Calculated properties

We ran r2SCAN+rVV10 on AgAl3Sb2Te2 [Pmc21] and found that its volume is 29.7 Å^3/atom.
We ran r2SCAN on Ca$_{3}$Ni$_{8}$ScO$_{16}$ [Pm, #6] and found that its volume is 9.6 Å^3/atom.
We ran r2SCAN on Ba$_{3}$GeO [Pnma, #62] and found that its volume is 31.1 Å^3/atom.
When W$_{3}$Si$_{2}$O$_{12}$ [Pbcn, #60] is calculated with r2SCAN+U, the volume is 14.9 Å^3/atom.
When Cs$_{2}$LaReN$_{4}$ [P2$_{1}$, #4] is calculated with r2SCAN, the volume is 22.7 Å^3/atom.
We ran r2SCAN on C15 Laves phase BaPd$_{2}$ [Fd$\bar{3}$m, #227] and found that its volume is 21.4 Å^3/atom.
We ran r2SCAN on OsRh$_{3}$Be$_{16}$Al$_{4}$ [P3m1, #156] and found that its volume is 9.5 Å^3/atom.
We ran r2SCAN on In$_{3}$SnO$_{6}$ [Cmc2$_{1}$, #36] and found that its volume is 12.9 Å^3/atom.
We ran r2SCAN on Sr$_{2}$AlSiO$_{6}$ [Fm$\bar{3}$m, #225] and found that its volume is 10.4 Å^3/atom.
We ran r2SCAN on NbBi [P4/nmm, #129] and found that its volume is 25.1 Å^3/atom.
We ran r2SCAN+U on Cs$_{3}$CuO$_{2}$ [P4$_{1}$2$_{1}$2, #92] and found that its volume is 27.4 Å^3/atom.
As measured, As2Te3 (C2/m) has a volume of 28.35 Å³/atom (300 K, diffraction). When β-As2Te3 [R-3m] is calculated with HSE06+D3, the volume is 25.9 Å^3/atom.
When CsYFe4As4 [P4/mmm] is calculated with r2SCAN, the volume is 20.6 Å^3/atom.
We ran r2SCAN on Y$_{8}$CP$_{6}$ [Fm$\bar{3}$m, #225] and found that its volume is 23.6 Å^3/atom.
We ran r2SCAN+U on Mg$_{7}$NiO$_{8}$ [R$\bar{3}$m, #166] and found that its volume is 9.3 Å^3/atom.
We ran r2SCAN+rVV10 on Cd$_{2}$Sb$_{2}$O$_{4}$IBr [Pm, #6] and found that its volume is 19.8 Å^3/atom.